Simulation summary

## trigonal CaSn₂Ge₂ in P3̄m1
PBEsol results
density: 5.522 g/cm³
mean distance to the nearest neighbour: 2.840 Å
lattice constant a: 4.757 Å
lattice constant c: 6.486 Å
mean distance from the Sn site to its 4 nearest neighbours: 2.815 Å

## Be in P63/mmc
PBEsol results
density: 1.904 g/cm³
mean distance to the nearest neighbour: 2.204 Å
lattice constant a: 2.261 Å
lattice constant c: 3.551 Å
mean distance from the Be site to its 12 nearest neighbours: 2.232 Å
experiment: density 1850 kg/m³ (at STP), a = 2.27, c = 3.59 Å (hcp, 298 K)

## MoTiC2 in P-3m1
PBEsol results
density: 6.671 g/cm³
mean distance to the nearest neighbour: 2.188 Å
lattice constant a: 3.007 Å
lattice constant c: 5.334 Å
mean distance from the Ti site to its 6 nearest neighbours: 2.186 Å

## bcc rubidium
PBEsol results
density: 1.640 g/cm³
mean distance to the nearest neighbour: 4.827 Å
lattice constant a: 5.573 Å
mean distance from the Rb site to its 8 nearest neighbours: 4.827 Å
experiment: density 1.53 g/cm³ (cubic), a = 5.605 Å (bcc)

## cubic LiRuGa₂ in Fm3̄m
PBEsol results
density: 7.692 g/cm³
mean distance to the nearest neighbour: 2.589 Å
lattice constant a: 5.978 Å
mean distance from the Ru site to its 8 nearest neighbours: 2.589 Å
experiment: a = 6.077 Å (diffraction)

## ceria (CeO₂) in Fm3̄m, -2% biaxial strain parallel to (001)
r2SCAN results
density: 7.324 g/cm³
mean distance to the nearest neighbour: 2.332 Å
shortest distance from O to its first shell of neighbours: 2.332 Å
longest distance from O to its first shell of neighbours: 2.332 Å
strain normal to the (001) plane: 1.234 %
experiment: unstrained CeO2 (Fm-3m): density 7.22 g/cm³

## LaZn in Pm-3m
PBEsol results
density: 6.761 g/cm³
mean distance to the nearest neighbour: 3.194 Å
lattice constant a: 3.688 Å
mean distance from the La site to its 8 nearest neighbours: 3.194 Å
experiment: a = 3.76 Å (B2)

## spinel magnesium thioaluminate
PBEsol results
density: 2.621 g/cm³
mean distance to the nearest neighbour: 2.413 Å
lattice constant a: 10.15 Å
mean distance from the S site to its 4 nearest neighbours: 2.419 Å

## hexagonal close-packed tin
PBEsol results
density: 7.507 g/cm³
mean distance to the nearest neighbour: 3.301 Å
lattice constant a: 3.372 Å
lattice constant c: 5.332 Å
shortest distance from Sn to another atom: 3.301 Å
experiment: Sn (phase not stated): density 7.3 g/cm³ (293 K, higher of two allotrope values)

## gamma-vanadium dihydride in Fm3̄m, -1% biaxial strain parallel to (001)
PBEsol results
density: 4.929 g/cm³
mean distance to the nearest neighbour: 1.796 Å
shortest distance from H to its first shell of neighbours: 1.796 Å
longest distance from H to its first shell of neighbours: 1.796 Å
strain normal to the (001) plane: 0.831 %
experiment: unstrained VH2 (Fm-3m): density 4.51 g/cm³

## half-Heusler MgPtSb in F4̄3m
PBEsol results
density: 9.178 g/cm³
mean distance to the nearest neighbour: 2.716 Å
lattice constant a: 6.273 Å
mean distance from the Pt site to its 8 nearest neighbours: 2.716 Å
experiment: a = 6.263 Å (filled zincblende type)

## CsCl-type MgAu, [001] axis strained uniaxially by -2.4%
PBEsol results
density: 10.64 g/cm³
mean distance to the nearest neighbour: 2.821 Å
shortest distance from Mg to its first shell of neighbours: 2.821 Å
longest distance from Mg to its first shell of neighbours: 2.821 Å
mean transverse strain: 1.115 %